Calculated properties

[rVV10] Ti₃STe₅ (P3m1): calculated electronic band gap = 0.00 eV
[AM05] intermetallic LaPdZn₂ (R3m): E_f = -0.50 eV per atom
[r2SCAN] Cs₂LuAgBr₆ (cesium lutetium silver bromide) (Fm3̄m): conduction-band effective mass = 0.29 mₑ
[r2SCAN] MgHgS2 (R-3m): conduction-band effective mass = 0.29 mₑ
[PBEsol] CsAgLi₂Sn₂S₄ (Cm): cell volume per atom = 28.6 Å³ per atom
[PBEsol] Pb₃ZnSSe₃ (Amm2): bulk modulus B_0 = 41 GPa
[r2SCAN] lanthana (La₂O₃) (R3̄): relative energy E_rel (reference: P3̄m1 structure) = 101.6 meV per atom
[PET-OMAD-S (machine-learned potential)] AgCuAl₂S₄ (silver copper aluminum sulfide) (I4̄2m) (remark: without LO-TO splitting): highest optical phonon frequency at Γ = 443 cm^-1
[HSE06] SrYSi₄ (strontium yttrium silicide) (I4̄m2): bulk modulus B_0 = 73 GPa
[PBEsol] CuIn2 (Fm-3m): cell volume per atom = 20.5 Å³ per atom
[PBEsol] lead(IV) oxide (PbO₂) (I4₁/amd), +3% biaxial strain in the (100) plane, other dimensions held: lowest zone-center optical phonon frequency (negative if imaginary) = 77.66 cm^-1
[HSE06] InAlAsSb (P222₁): E_f = -0.34 eV per atom
[HSE12s] Heusler Co₂MnSn: D(E) averaged from about 0.2 eV below to about 0.2 eV above E_F = 0.263 states/eV per atom, spin polarization near the Fermi level = -37.98 %, largest on-site spin moment = 4.400 μB [observed: ordered moment = 3.6 μB (L2_1, for Mn)]
[r2SCAN] CsRbLiInH6 (P3m1): cell volume per atom = 17.1 Å³ per atom
[LDA] Cs₄OBrI (I4mm): conduction-band effective mass = 0.33 mₑ
[mBEEF] Ba2SrO3 (Immm): E_f = -2.86 eV per atom
[HSE06] intermetallic Ni₅Al₃ (Cmmm), +1% biaxial strain in the (100) plane: calculated electronic band gap = 0.00 eV
[r2SCAN] SrMgAg5 (I-4m2): phonon-limited in-plane resistivity ρ_ab at 300 K = 9.916 μΩ·cm, ρ_c (phonon-limited, 300 K) = 10.92 μΩ·cm, EPC constant λ = 0.251, electronic mean free path at T = 300 K = 16.20 nm
[rev-vdW-DF2] K₃MgCdBiO₆ (C2), on the lattice of K3MgCoBiO6: calculated min. direct gap = 1.801 eV
[r2SCAN] TaIr5 (P2/m): crystal density = 21.56 g cm⁻³, mean nearest-neighbour distance = 2.711 Å, avg. distance from Ta to its 12 NNs = 2.740 Å
[r²SCAN+SOC] intermetallic Nb₂Au₃ (Immm): E_f = -0.18 eV per atom
[PBEsol] In₅Al₃As₄Sb₄ (R3m): E_f = -0.15 eV per atom
[r2SCAN] La₃SbBiAs (C2/c): lowest zone-center optical phonon frequency (negative if imaginary) = 65.47 cm^-1
[PET-OMat-S (machine-learned potential)] Nb₆CN₅ (P3̄m1): Hill shear modulus = 118.0 GPa, Hill Young's modulus E_H = 310.2 GPa, C11 = 408.7 GPa, C12 = 197.8 GPa, C13 = 219.3 GPa, C33 = 410.7 GPa
[HSE06] MgIn2PbCl6 (R3): calculated electronic band gap = 4.24 eV
[HSE06] Ba4SeTe3 (Cmmm), on the lattice of Pb4SeTe3: calculated electronic band gap = 1.62 eV
[vdW-DF-cx] vacancy-ordered double perovskite rubidium hexachlorotitanate: cell volume per atom = 26.8 Å³ per atom [observed: volume = 27.13 Å³/atom (diffraction)]
[PBEsol] bixbyite indium(III) oxide (Ia3̄), +2.4% biaxial strain in the (001) plane: cell volume per atom = 13.4 Å³ per atom [observed: unstrained In2O3 (Ia-3): volume = 12.94 Å³/atom (diffraction)]
[PET-OMat-S (machine-learned potential)] Ga₅PAs₃Sb (R3m), +2.25% uniaxial strain along [11-20]: cell volume per atom = 24.7 Å³ per atom
[MACE-MPA-0 (machine-learned potential)] CaGaTaO₅ (calcium gallium tantalum oxide) (C2/c) (remark: doubtful: the cell is unstable against strain in DFT): Hill shear modulus = 26.77 GPa, Hill Young's modulus E_H = 73.10 GPa, Voigt-Reuss-Hill Poisson ratio ν_VRH = 0.365, v_L (polycrystal) = 4.703 km/s, transverse acoustic velocity v_T in polycrystalline form = 2.168 km/s, Debye temperature from elastic constants = 305.3 K
[PBEsol] BeHgS₂ (beryllium mercury sulfide) (Pmn2₁): hole effective mass m_h* harmonically averaged over directions = 0.915 mₑ, Hill shear modulus = 32.21 GPa, Hill Young's modulus E_H = 84.12 GPa, relative energy E_rel (reference: P4̄m2 structure) = -13.70 meV per atom, Voigt-Reuss-Hill Poisson ratio ν_VRH = 0.306
[PBEsol] Y2Ni2Ga (Immm), +1.5% biaxial strain in the (001) plane, other dimensions held: calculated electronic band gap = 0.00 eV